{"compound": "ordered Zn0.25Cd0.75CN2", "space_group": "R-3m", "method": "PET-OMAD-S (machine-learned potential)", "volume [Å³ per atom]": 12.4}
{"compound": "Cs2RbTlF4", "space_group": "P2/m", "method": "vdW-DF2", "heat of formation [eV/atom]": -2.70}
{"compound": "α-PbO2-type SnO2", "space_group": "Pbcn", "system": "+1.8% shear strain between [010] and [100]", "method": "r²SCAN", "calculated direct band gap [eV]": 2.084, "measured": "SnO2 (Pbcn): band gap 3.74 eV (film, optical transmission)"}
{"compound": "InScCu2O2Te2", "space_group": "P4mm", "system": "at 10 GPa", "method": "HSE06", "calculated energy gap [eV]": 0.00}